Simulation summary

S6 Sr1 Ta2 (space group P-31m, #162); MACE-MPA-0 (machine-learned potential); atomic volume 25.2 Å³/atom
zinc-blende GaP (space group F-43m, #216); AFQMC; atomic volume 20.1 Å³/atom [experiment: volume = 20.24 Å³/atom (diffraction)]
Ba1 Mg2 O3 (space group Immm, #71), under 4 GPa; PET-MAD-S 1.6 (machine-learned potential); atomic volume 12.7 Å³/atom
Al2 As1 In2 P3 (space group P-4m2, #115), ε_[110] = +3%, uniaxial; r2SCAN; atomic volume 23.8 Å³/atom